Simulation summary

When Ca3GeSi2O9 (space group P-1) is calculated with DFT-r2SCAN, the r2SCAN electronic dielectric constant is 2.79.
We ran DFT-r2SCAN on Cd₃Se₂S (space group Cc, #9) and found that its r2SCAN electronic dielectric constant is 6.17.
We ran DFT-r2SCAN on Ba₂SnS₄ (space group P2₁/c, #14) and found that its r2SCAN electronic dielectric constant is 4.86.
When Li2GeS3 (space group P61) is calculated with DFT-r2SCAN, the r2SCAN electronic dielectric constant is 4.37.
We ran DFT-r2SCAN on PdSe2O5 (space group C2/c) and found that its r2SCAN electronic dielectric constant is 4.27.
We ran DFT-r2SCAN on CuMgInTe₃ (space group Cm, #8) and found that its r2SCAN electronic dielectric constant is 8.46.
We ran DFT-r2SCAN on lanthanum silver oxysulfide (LaAgOS) (space group P4/nmm, #129) and found that its r2SCAN electronic dielectric constant is 6.23.
We ran DFT-r2SCAN on RbGaTe2 (space group I4/mcm) and found that its r2SCAN electronic dielectric constant is 6.39.
We ran DFT-r2SCAN on Sr₃Ga₂P₄ (space group C2/c, #15) and found that its r2SCAN electronic dielectric constant is 8.21.
When ditellurium pentoxide (Te₂O₅) (space group P2₁, #4) is calculated with DFT-r2SCAN, the r2SCAN electronic dielectric constant is 4.34.
We ran DFT-r2SCAN on HT-clinoenstatite magnesium metasilicate and found that its r2SCAN electronic dielectric constant is 2.68. In experiments on MgSiO3 (Pbca), the electronic permittivity is 2.66 (along c, 60 K, polarised infrared reflectance).
When ilmenite-type zinc metastannate is calculated with DFT-r2SCAN, the r2SCAN electronic dielectric constant is 4.24.
When Ba4Hf3O10 (space group I4/mmm) is calculated with DFT-r2SCAN, the r2SCAN electronic dielectric constant is 4.21.
When CdGaSbSe (space group Pca2₁, #29) is calculated with DFT-r2SCAN, the r2SCAN electronic dielectric constant is 9.57.
We ran DFT-r2SCAN on spinel MgGa2O4 (space group Fd-3m) and found that its r2SCAN electronic dielectric constant is 3.43.
We ran DFT-r2SCAN on Ba₂AgScO₄ (space group P4/mmm, #123) and found that its r2SCAN electronic dielectric constant is 4.48.
We ran DFT-r2SCAN on ZnInAsTe (space group R3m, #160) and found that its r2SCAN electronic dielectric constant is 10.18.
We ran DFT-r2SCAN on CuAlTeS (space group Cc, #9) and found that its r2SCAN electronic dielectric constant is 7.51.
We ran DFT-r2SCAN on LiMgVO₄ (space group Cmcm, #63) and found that its r2SCAN electronic dielectric constant is 3.41.
When CaCl2 (space group Pbca) is calculated with DFT-r2SCAN, the r2SCAN electronic dielectric constant is 2.93.
We ran DFT-r2SCAN on LiNO₂·H₂O (space group P2₁/c, #14) and found that its r2SCAN electronic dielectric constant is 2.18.
When strontium orthoplumbate (Sr₂PbO₄) (space group Pbam, #55) is calculated with DFT-r2SCAN, the r2SCAN electronic dielectric constant is 4.25.
When CdBe4Te5 (space group I-4m2) is calculated with DFT-r2SCAN, the r2SCAN electronic dielectric constant is 7.09.
We ran DFT-r2SCAN on Al17O21N3 (space group P1) and found that its r2SCAN electronic dielectric constant is 3.18.